Computed values

LDA gives orthorhombic Al1 Ni1 (Pnma) (fixed NiSi cell) a calculated E$_{g}$ of 0.00 eV. Experimentally, unstrained Al1 Ni1 (CsCl structure, Pm-3m) has a band gap of 0 eV (metallic, no gap).

PBE+D3(BJ) predicts that Sb2Te3 (Pnma) (remark: doubtful: the k-points may have missed a band edge, or a crossing of bands) has a calculated E$_{g}$ of 0.34 eV. In the lab, Sb2Te3 (R-3m) shows a band gap of 0.28 eV.

HSE06@PBE predicts that rock-salt CsCl (Fm-3m) (at 3 GPa) has a calculated E$_{g}$ of 6.44 eV. Experiment gives CsCl (Pm-3m) at ambient pressure a band gap of 8.0 eV.

mBJ gives trigonal Al1 As1 Ga1 Sb1 (P3m1) ((0001) in-plane biaxial strain of +2%) a calculated E$_{g}$ of 0.77 eV.